Calculations on MoCu3S4 [No. 215] with LAK yield an electronic DOS in a window of about ±0.2 eV centered on the Fermi energy of 0.516 states/eV per atom, a spin polarisation of the electronic states near the Fermi level of 99.98 % and a largest single-site spin moment (m_max) of 0.765 Bohr magnetons.
With DFT (LDA), we obtain for Ba6As3P [Cm] (remark: doubtful) an average electron effective mass of 0.47 m_e.
With DFT-HSE06, we obtain for Ni3Au6Sn2Bi [No. 156] an electronic DOS in a window of about ±0.4 eV centered on the Fermi energy of 0.366 states/eV per atom.
With DFT-r2SCAN, we obtain for Mg2GaVO6 [No. 146] (in the Mg2InVO6 lattice) an average electron effective mass of 1.31 m_e.
Calculations on MoNi2Si2 [I4/mmm] with TM yield an average volume per atom of 12.2 Å3/atom.
With DFT-r2SCAN, we obtain for TaPd2Au [No. 139] (in the TaPd2Cu lattice) a Debye characteristic temperature from elastic data of 352.2 K.
With DFT-PBEsol, we obtain for MnGaSn [No. 139] (AFM, alternating (110) planes) a magnetic moment per atom of 0.00 Bohr magnetons per atom.
Measurements on Co0.5Mn0.5B (alloy, Pnma) find a saturation moment per atom of 0.4245 μB (VSM). With DFT (LDA), we obtain for MnCoB2 [No. 26] a magnetic moment per atom of 0.37 Bohr magnetons per atom.